First-principles data

formula & space group & system & functional & result & experimental value \\
\hline
Rh₃Hf & Pm3̄m, no. 221 & - & r2SCAN & a 3.915 angstrom; volumetric mass density 13.48 g/cc; nearest-neighbor distance averaged over all atoms 2.769 angstrom; shortest interatomic distance d_min 2.769 angstrom & a = 3.911 Å (diffraction) \\
WZrPdS₆ & Cm, no. 8 & substitutional Cl impurity at the S site (site 3 of 6), substituted fraction x = 1/18 & PBE+D3(BJ) & a 11.44 angstrom; length of lattice vector b 3.280 angstrom; c-axis length 9.798 angstrom; average distance from the impurity site to the 3 nearest atoms 2.560 angstrom; change in average atomic volume 1.104 % & - \\
Al₂Se₃ & R3, no. 146 & - & r2SCAN & a 6.702 angstrom; c-axis length 19.28 angstrom & - \\
Ba3NP & Pm-3m & - & r2SCAN & a 5.377 angstrom; volumetric mass density 4.881 g/cc; nearest-neighbor distance averaged over all atoms 2.911 angstrom; average distance from P to its 12 nearest neighbors 3.802 angstrom & - \\
Na2Zn2AsSb & P4mm & Li substituting for Zn, 12.5% Li & PBEsol & a 4.223 angstrom; c-axis length 7.308 angstrom; average distance from the impurity site to the 4 nearest atoms 2.668 angstrom; change in average atomic volume -0.400 % & - \\
SnHfO₄ & Pmn2₁, no. 31 & - & PBE & a 3.230 angstrom; length of lattice vector b 9.700 angstrom; c-axis length 4.850 angstrom & - \\
AlInO₃ & Imma, no. 74 & substitutional N impurity at the O site (3-fold site), 16.7% N-doped & PBE & a 5.354 angstrom; length of lattice vector b 7.733 angstrom; c-axis length 5.117 angstrom; average distance from the impurity site to the 3 nearest atoms 2.062 angstrom; change in average atomic volume 2.864 % & - \\
L12 Tl₃La & Pm3̄m, no. 221 & - & PBEsol & a 4.792 angstrom; volumetric mass density 11.35 g/cc; nearest-neighbor distance averaged over all atoms 3.389 angstrom; shortest interatomic distance d_min 3.389 angstrom & a = 4.799 Å (experimental value quoted from Havinga et al. 1970) \\
Al₂GaInP₄ & Pm, no. 6 & substitutional Ge impurity at the P site (next to 1 Al, 2 Ga and 1 In), 6.25% Ge-doped & PBE & a 6.917 angstrom; length of lattice vector b 3.984 angstrom; c-axis length 6.914 angstrom; average distance from the impurity site to the 4 nearest atoms 2.503 angstrom; change in average atomic volume 0.846 % & - \\
tetragonal BaTiO3 & P4mm & - & PBE & a 3.996 angstrom; c-axis length 4.227 angstrom & a = 3.992, c = 4.036 Å (tetragonal perovskite, 298 K) \\
Ir₃CoHf₄Sb₄ & P4̄3m, no. 215 & - & r2SCAN & a 6.232 angstrom & - \\
C15 HfW2 & Fd-3m & - & PBE & a 7.617 angstrom & a = 7.599 Å (diffraction) \\
AuBe5-type Ni₅Hf & - & substitutional Pd impurity at the Ni site (16-fold site), substituted fraction x = 1/20 & PBEsol & a 6.602 angstrom; average distance from the impurity site to the 16 nearest atoms 2.787 angstrom; change in average atomic volume 1.054 % & - \\
Au & - & (111) film, about 12 Å thick & PBEsol & a 2.886 angstrom; nearest-neighbor distance averaged over all atoms 2.884 angstrom & - \\
W₃Ta₂N₅ & P6̄m2, no. 187 & substitutional C impurity at the N site (next to 6 Ta), 6.67% C-doped & PBE & a 2.912 angstrom; c-axis length 14.48 angstrom; average distance from the impurity site to the 6 nearest atoms 2.221 angstrom; change in average atomic volume 0.289 % & - \\
TaLaBa₂O₆ & C2/m, no. 12 & substitutional Ag impurity at the Ba site, substituted fraction x = 1/8 & PBEsol & a 10.55 angstrom; length of lattice vector b 6.056 angstrom; c-axis length 6.092 angstrom; average distance from the impurity site to the 5 nearest atoms 2.424 angstrom; change in average atomic volume -0.154 % & - \\
PdTeSe & P3m1, no. 156 & - & r2SCAN & a 3.927 angstrom; c-axis length 5.046 angstrom & - \\
TiZr₂N₃ & P3̄m1, no. 164 & substitutional Nb impurity at the Ti site, substituted fraction x = 1/4 & PBEsol & a 3.158 angstrom; c-axis length 7.693 angstrom; average distance from the impurity site to the 6 nearest atoms 2.204 angstrom; change in average atomic volume 0.795 % & - \\
WMoGe2Si2 & P4mm & - & PBE & a 3.283 angstrom; c-axis length 8.083 angstrom & - \\
Ga₂Sc₂YN₅ & R3̄m, no. 166 & - & PBEsol & a 3.184 angstrom; c-axis length 37.76 angstrom & - \\
half-Heusler PtYSb & - & - & r2SCAN & a 6.585 angstrom; volumetric mass density 9.438 g/cc; nearest-neighbor distance averaged over all atoms 2.851 angstrom; shortest interatomic distance d_min 2.851 angstrom & a = 6.516 Å (diffraction) \\
hexagonal La2O3 & P-3m1 & - & PBE & a 3.943 angstrom; c-axis length 6.191 angstrom & a = 3.93, c = 6.12 Å (powder X-ray diffraction) \\
InGaN2 & R3m & - & PBEsol & a 3.352 angstrom; c-axis length 16.55 angstrom; volumetric mass density 6.573 g/cc; nearest-neighbor distance averaged over all atoms 1.994 angstrom; shortest interatomic distance d_min 1.921 angstrom & - \\
Li₃Cl₂Br & P3m1, no. 156 & substitutional Se impurity at the Br site (site 2 of 2), substituted fraction x = 1/8 & PBE & a 3.999 angstrom; c-axis length 19.57 angstrom; average distance from the impurity site to the 4 nearest atoms 2.572 angstrom; change in average atomic volume -0.045 % & - \\
Al₂NP & R3m, no. 160 & biaxially strained by +0.75% in the ordered crystal's own (0001) plane & PBE & a 3.507 angstrom; c-axis length 17.42 angstrom & - \\
NiCoFe & P2/m, no. 10 & - & PBE & a 4.359 angstrom; length of lattice vector b 2.504 angstrom; c-axis length 6.141 angstrom; volumetric mass density 8.596 g/cc; nearest-neighbor distance averaged over all atoms 2.489 angstrom; β (conventional cell) 90.06 degrees & - \\
CuCaF₄ & I4/mcm, no. 140 & - & PBE & a 5.496 angstrom; c-axis length 10.45 angstrom & a = 5.377, c = 10.32 Å (KBrF4 type) \\
CrNa₂O₄ & Cmcm, no. 63 & substitutional Ca impurity at the Na site (4-fold site), substituted fraction x = 1/12 & r2SCAN & a 5.850 angstrom; length of lattice vector b 9.148 angstrom; c-axis length 7.083 angstrom; average distance from the impurity site to the 4 nearest atoms 2.332 angstrom & - \\
WNbSTe₃ & P3m1, no. 156 & substitutional As impurity at the Te site (site 3 of 3), substituted fraction x = 1/12 & r2SCAN+rVV10 & a 3.483 angstrom; c-axis length 13.72 angstrom; average distance from the impurity site to the 3 nearest atoms 2.547 angstrom; change in average atomic volume -1.394 % & - \\
Ca4PSbI2 & C2/m & - & PBE & a 15.29 angstrom; length of lattice vector b 4.456 angstrom; c-axis length 7.807 angstrom; volumetric mass density 3.592 g/cc; nearest-neighbor distance averaged over all atoms 3.020 angstrom; average distance from Sb to its 6 nearest neighbors 3.076 angstrom & - \\
InSbSe₃ & C2/m, no. 12 & - & r2SCAN+D3(BJ) & a 19.18 angstrom; length of lattice vector b 3.970 angstrom; c-axis length 6.906 angstrom; volumetric mass density 6.025 g/cc; nearest-neighbor distance averaged over all atoms 2.752 angstrom; β (conventional cell) 96.83 degrees & InSbSe3 (α, orthorhombic): density = 6.16 g/cm³ \\
LiNa₂Te₃ & Cmcm, no. 63 & - & PBEsol & a 14.08 angstrom; length of lattice vector b 8.159 angstrom; c-axis length 6.104 angstrom; volumetric mass density 4.127 g/cc; nearest-neighbor distance averaged over all atoms 3.046 angstrom; shortest interatomic distance d_min 2.977 angstrom & - \\